DFT results

trigonal Cd5 Hg1 S3 Te3 (space group P3m1, #156) (+1% (11$\bar{2}$0) biaxial strain) was studied in revTPSS, where its calculated band gap equals 0.0 eV.

Within DFT (PBE), ferroelectric LiNbO$_3$ is found to have a lowest ω$_{opt}$(Γ) (< 0 if imaginary) of 143.2 cm^-1.

tetragonal N2 Na4 Os1 S1 (space group P4/mmm, #123) was studied in MACE-MPA-0 (machine-learned potential), where its average volume per atom equals 17 Å³/atom.

tetragonal Co1 Fe2 Si1 (space group P4/mmm, #123) was studied in PET-OMat-S (machine-learned potential) (remark: doubtful: the cell is unstable against strain in DFT), where its elastic stiffness constant C$_{11}$ equals 171.3 GPa, its elastic stiffness constant C$_{12}$ equals 197.4 GPa, its elastic stiffness constant C$_{13}$ equals 152.4 GPa, its elastic stiffness constant C$_{33}$ equals 270.6 GPa and its elastic stiffness constant C$_{44}$ equals 96.29 GPa.

Within rev-vdW-DF2, 2H-WSe$_2$ (space group P6$_3$/mmc, #194) (-1.5% (0001) biaxial strain) (remark: without LO-TO splitting) is found to have a highest-frequency Γ mode without LO–TO splitting of 304 cm^-1. In the lab, unstrained WSe2 (P63/mmc) shows a highest zone-centre phonon of 310 cm⁻¹ (resonant Raman scattering).

Within DFT (LDA), orthorhombic Hf2 Mo1 Si8 W1 (space group Cmm2, #35) is found to have a calculated band gap of 0.0 eV.

Within DFT (PBE), tetragonal Pd1 Se1 (space group P4$_2$/m, #84) is found to have an average volume per atom of 20 Å³/atom. As measured, Pd1 Se1 (P42/mbc) has a volume of 19.50 Å³/atom (153 K, diffraction).

Within DFT (PBE), tetragonal Hf1 O8 Ti1 Zr2 (space group P$\bar{4}$2m, #111) (+0.75% (001) biaxial strain) (remark: doubtful) is found to have an electron effective mass of 2.01 m_0.

Within PBEsol+U, Cu3In2ScO6 (space group P-3m1) is found to have an elastic stiffness constant C$_{13}$ of 100.1 GPa, an elastic stiffness constant C$_{33}$ of 339.2 GPa, an elastic stiffness constant C$_{44}$ of 13.03 GPa, a polycrystalline Poisson's ratio ν (Hill average) of 0.379, a polycrystalline longitudinal elastic wave velocity v$_l$ of 5.574 km/s and an aggregate shear-wave velocity V$_S$ of 2.459 km/s.

Within PBE+D3(BJ), trigonal Au1 Bi1 O2 (space group P3m1, #156) is found to have an average volume per atom of 18 Å³/atom.

cubic Mg$_2$Sn (strained +3% in shear between [001] and [110]) was studied in DFT (PBE), where its density of states within about 0.2 eV of the Fermi energy equals 0.099 states/eV per atom, its strain-induced change in total energy equals 2.149 meV/atom and its shearing stress (τ) equals 0.860 GPa.

tetragonal Hf1 O2 (space group P4$_2$/nmc, #137) ([001] axis strained uniaxially by +1%) was studied in DFT (PBEsol), where its strain-induced change in total energy equals 0.906 meV/atom and its σ$_{uniaxial}$ (tensile > 0) equals 3.047 GPa.